crystal; space group; system; functional; remark; result; lab value
θ-Al2Cu; I4/mcm; -; r2SCAN+rVV10; -; calculated bandgap 0.0 eV; band gap = 0 eV (Al2Cu type, a metal, no gap)
SnTiHf₄SiGeO₁₆; Pmmm, #47; -; PBE; -; direction-averaged hole mass mh (harmonic mean) 1.881 m_e; -
KNbO3; P4mm; -; HSE06; -; "calculated widest band gap in the vicinity of the Fermi level 2.900 eV; calculated E_gap (HOMO-LUMO) 2.900 eV"; -
magnesium germanium nitride; P3m1, #156; neutral nitrogen vacancy (next to 3 Ge and 1 Mg), under +2% of biaxial strain in the (0001) plane (on the ordered crystal's own axes), 36-atom cell; PBEsol; doubtful; "net spin magnetisation per cell 0.274 μ_B; largest single-site spin moment (m_max) 0.023 μ_B"; -
wurtzite aluminum monophosphide; P6₃mc, #186; -; LDA; doubtful: it includes the strain energy of another functional's geometry; formation energy -0.6 eV atom⁻¹; AlP (sphalerite, F-43m): formation enthalpy = -166.6 kJ/mol
Ni2AuAlSb2; R3m; (11-20) surface, 6.2 Å film; PBEsol; doubtful; mean density of states in a window of roughly ±0.2 eV centred on EF 0.654 states/eV per atom; -
Ca₃BN₃; P4/mmm, #123; neutral nitrogen vacancy (5-fold site), 28-atom cell, from the pure elements; r2SCAN; doubtful: it includes the strain energy of another functional's geometry; defect formation enthalpy ΔHf 4.5 eV; -
hexagonal lanthanum sesquioxide; -; neutral native lanthanum interstitial, 30-atom cell; PBEsol; doubtful: the moment doesn't fit the electron count, so bands are partly filled on this k-mesh; "net spin magnetisation per cell 0.625 μ_B; largest single-site spin moment (m_max) 0.051 μ_B"; -
TiTa2NbAl12; Pmmm; neutral Al-on-Ta antisite, 32-atom cell, from the pure elements; PBE; -; defect formation enthalpy ΔHf 2.1 eV; -
Hg₂SSe; P3m1, #156; cadmium substitutional on mercury (site 3 of 6), 1 in 18; PBE; doubtful: it includes the strain energy of another functional's geometry; substitutional energy -1.0 eV; -
Cr₂AsSb; Pmn2₁, #31; -; PET-OMat-S (machine-learned potential); -; formation energy 0.0 eV atom⁻¹; -
TaVNb2S8; -; sheet; WC; -; magnetic moment 0.1 μB per atom; -
Cr₂W₂PN₃; P3m1, #156; -; PBE; doubtful; ΔH_mix relative to WCrN₂ (P3m1) and WCrP₂ (P3m1) 108.4 meV/atom; -
NbN; I41md; -; r2SCAN+D3(BJ)-ATM; -; calculated minimum vertical band gap 0.853 eV; -
W₂Nb₂SSe₇; Pm, #6; -; r2SCAN+D3(BJ); doubtful; mean density of states in a window of roughly ±0.4 eV centred on EF 0.349 states/eV per atom; -
rutile HfO2; P42/mnm; (001) surface, 6.4 Å film; PBE; -; electron affinity χ 2.1 eV; HfO2 (phase not stated): electron affinity = 2.5 eV
aluminium antimonide; F4̄3m, #216; neutral antimony vacancy, 32-atom cell; PBE; -; "mean outward relaxation of the nearest neighbours around the defect -0.300 Å; largest host-atom relaxation distance 0.300 Å"; -
indium aluminum phosphide (In₂AlP₃); P3m1, #156; germanium substitutional on phosphorus (next to 1 Al and 3 In), 1 in 12; PBE+D3(BJ); doubtful: the moment doesn't fit the electron count, so bands are partly filled on this k-mesh; "calculated widest band gap in the vicinity of the Fermi level 0.475 eV; calculated E_gap (HOMO-LUMO) 0.000 eV"; -
dipotassium sodium aluminum hexafluoride; Fm3̄m, #225; neutral aluminum vacancy, 40-atom cell; PBE+D3; -; "net spin magnetisation per cell 3 μ_B; largest single-site spin moment (m_max) 0.371 μ_B"; -
Na6SbBi; P-6m2; (11-20) surface, 5.4 Å film; PBE; -; "average nearest-neighbor distance ⟨dNN⟩ 3.102 Å; film thickness t from the outermost nuclear positions 3.281 Å; minimum distance between any two atoms 3.018 Å"; -
V₂Mo₂Se₃Te₅; Pm, #6; isolated sheet, 1 layer; PBE+D3(BJ); -; cleavage energy 0.7 J/m2; -
hexagonal molybdenum monophosphide; -; -; r2SCAN; -; volume 14 Å³ per atom; volume = 14.35 Å³/atom (diffraction)
Nb₂AsP; Imm2, #44; -; PBEsol; -; volume 16 Å³ per atom; -
magnesium mercury indium sulfide (MgHgIn₄S₈); F4̄3m, #216; gold substitutional on mercury, 1 in 4; r2SCAN; -; "net spin magnetisation per cell 1 μ_B; largest single-site spin moment (m_max) 0.193 μ_B"; -
Rb2LiInCl6; R-3m; -; r2SCAN; -; direction-averaged hole mass mh (harmonic mean) 1.569 m_e; -
nickel molybdenum silicide (Ni₆MoSi₆); P6/mmm, #191; (101̄1) surface plane, 7.4 Å film; PBE; -; "average nearest-neighbor distance ⟨dNN⟩ 2.332 Å; film thickness t from the outermost nuclear positions 5.941 Å; minimum distance between any two atoms 2.253 Å"; -
half-Heusler NiMnAs (1 1 0) surface; -; 10.0 Å film; LDA; -; workfunction 4.5 eV; -
L-antimony(III) oxide fluoride; Pnma, #62; neutral oxygen vacancy, 24-atom cell; HSE06@PBE; -; "calculated widest band gap in the vicinity of the Fermi level 2.248 eV; calculated E_gap (HOMO-LUMO) 2.248 eV"; -
hafnium titanate (0 0 1) surface; P2/c, #13; 5.1 Å film; SevenNet-l3i5 (machine-learned potential); -; specific surface energy 1.0 J/m2; -
strontium copper oxide (SrCu₂O₂); I4₁/amd, #141; -; rigid-ion Morse (force field); doubtful: it relaxed to a cell whose proportions differ from the given one's by over 8%; volume 14 Å³ per atom; -
indium gallium nitride (In₃GaN₄); P4̄3m, #215; neutral gallium-on-indium antisite, 32-atom cell, from the pure elements; PET-OMat-S (machine-learned potential); -; defect formation enthalpy ΔHf -0.9 eV; -
Ge₂Sb₂Se₅; P3̄m1, #164; isolated sheet, 1 layer; HSE06@PBE; -; ionization potential (IP) 5.4 eV; -